Simulation summary

At the DFT-PBEsol level, BePbAs$_2$ (R3m) shows a density of states at the Fermi level of 0.120 states/eV per atom.
At the RPBE level, calcite calcium carbonate (at 2 GPa) shows a volume of 12.8 Å³/atom. When CaCO3 (R-3c) at ambient pressure is measured, the volume is 12.22 Å³/atom (diffraction).
According to DFT-PBE, LiBiF4 (R-3m) has a theoretical band gap of 4.20 eV.
According to PET-OMat-S (machine-learned potential), wurtzite gallium(III) nitride has a volume of 11.8 Å³/atom. In the lab, it shows a volume of 11.52 Å³/atom (diffraction).
At the DFT-PBE level, ordered Sn$_{0.5}$Ge$_{0.5}$Se$_2$ (P-3m1) (remark: doubtful: it includes the strain energy of another functional's geometry) shows a formation energy of -0.20 eV/atom.
According to DFT (r2SCAN), Cs2KYF6 (Fm-3m) has a mean electron effective mass of 0.48 m_e.
According to DFT-PBEsol, MgIn3 (Pm-3m) has a density of states within about 0.2 eV of the Fermi level of 0.384 states/eV per atom, a shear modulus (Hill average) of 9.70 GPa, a Young's modulus (Hill average) of 27.26 GPa, an elastic constant C11 of 57.36 GPa, an elastic constant C12 of 42.58 GPa and an elastic constant C44 of 11.64 GPa.
According to rev-vdW-DF2, MoReTe$_4$ (C2/m) (remark: doubtful) has a formation energy of -0.04 eV/atom.
At the DFT-PBE level, ordered Ba$_{0.5}$Ca$_{0.5}$Al$_{3.5}$Ga$_{0.5}$ (P2) shows a theoretical band gap of 0.00 eV.
According to PBE+D3(BJ), a two-dimensional structure of ordered GaSe$_{0.5}$S$_{0.5}$ (+3% biaxial strain in its plane) (remark: doubtful) has an electron affinity of 4.18 eV.
According to DFT-PBEsol, lead zirconium oxide (I4/m) has a mean electron effective mass of 0.40 m_e.
At the DFT (LDA) level, ordered In$_{2.5}$Ga$_{0.5}$AlN$_3$Sb (Pm) shows a density of states within about 0.4 eV of the Fermi level of 0.148 states/eV per atom.
At the DFT-PBEsol level, CsAgO (I4/mmm) shows a hole mass (harmonic mean over directions) of 2.248 m_e.
According to MACE-MPA-0 (machine-learned potential), MnFeCoNi (P3m1) has a bulk modulus of 172 GPa.
At the SevenNet-l3i5 (machine-learned potential) level, A-type praseodymium sesquioxide (-1.5% uniaxial strain along [1-100]) shows an energy relative to the unstrained cell of 0.796 meV/atom and a uniaxial stress, positive in tension of -1.100 GPa.
At the AM05 level, BeCo$_2$O$_3$ (Imm2) (-2% biaxial strain in the (001) plane) shows a net magnetic moment of 0.00 μB/atom.
According to DFT-PBEsol, Nb$_3$CO$_2$ (P-3m1) has a density of 8.159 g/cm³, a mean distance to the nearest neighbour of 2.197 Å, a lattice constant a of 2.941 Å, a lattice constant c of 17.53 Å and a mean distance from the O site to its 6 nearest neighbours of 2.291 Å.
At the DFT-PBEsol level, CsPt$_2$S$_3$ (R-3m) shows a formation energy of -0.74 eV/atom.
According to DFT-PBEsol, Li3Ag5O4 (C2/m) (on the lattice of In3Ag5O4) has a theoretical smallest direct gap of 0.673 eV.
According to SevenNet-l3i5 (machine-learned potential), ordered Zr$_{0.75}$Ti$_{0.25}$O$_2$ (Amm2) (-1.5% uniaxial strain along [100], other dimensions held) has an energy relative to the unstrained cell of 2.353 meV/atom and a uniaxial stress, positive in tension of -4.447 GPa.
According to PET-MAD-S 1.6 (machine-learned potential), rhombohedral RbGeI3 (R3m) (-3% biaxial strain in the (10-10) plane) has a volume of 42.2 Å³/atom. In experiments on unstrained RbGeI3 (Pm-3m), the volume is 43.07 Å³/atom (diffraction).
At the DFT-PBE level, a two-dimensional structure of HfNbSe$_2$Te$_2$ (remark: doubtful) shows a work function of 4.81 eV.
At the DFT-PBEsol level, Al$_6$PAs$_5$ (Pm) shows a static dielectric constant of 11.4.
At the revTPSS level, CuAu-ordered In$_{0.5}$Ga$_{0.5}$Sb shows a volume of 31.9 Å³/atom.
At the DFT-PBE level, KYTi$_2$O$_6$ (P4/mmm) (at 1.5 GPa) shows a lattice constant a of 3.889 Å, a lattice constant c of 7.751 Å, a density of 4.530 g/cm³, a mean distance to the nearest neighbour of 2.090 Å, a shortest distance from Ti to its first shell of neighbours of 1.928 Å and a longest distance from Ti to its first shell of neighbours of 1.960 Å.
According to DFT-PBEsol, aluminium tantalate (Cmc2$_1$) (+1.5% biaxial strain in the (001) plane, other dimensions held) (remark: doubtful) has a hole mass (harmonic mean over directions) of 1.210 m_e.
According to DFT-PBE, La2YLuO6 (Pm) (-1.6% biaxial strain in the (100) plane) has a volume of 14.8 Å³/atom.
At the rev-vdW-DF2 level, Pb4C3Ge (P3m1) shows a formation energy of 1.26 eV/atom.
At the r²SCAN+rVV10 level, boron phosphide (P-6m2) shows a volume of 16.3 Å³/atom. In experiments on BP (F-43m), the volume is 11.77 Å³/atom (diffraction).
At the DFT-PBEsol level, ordered Ga$_{0.5}$Al$_{0.5}$P$_{0.375}$As$_{0.625}$ (Pm) (-1.6% uniaxial strain along [010]) shows a hole mass (harmonic mean over directions) of 0.231 m_e, an energy relative to the unstrained cell of 2.119 meV/atom and a uniaxial stress, positive in tension of -1.961 GPa.
At the MS2 level, Mn$_2$Al$_2$PbSn (P4mm) (on the lattice of Mn2Al2PbGe) shows a net magnetic moment of 0.57 μB/atom.
According to HSE06@PBE, TaSbO$_5$ (Pm) (at 6 GPa) has a theoretical smallest direct gap of 4.539 eV.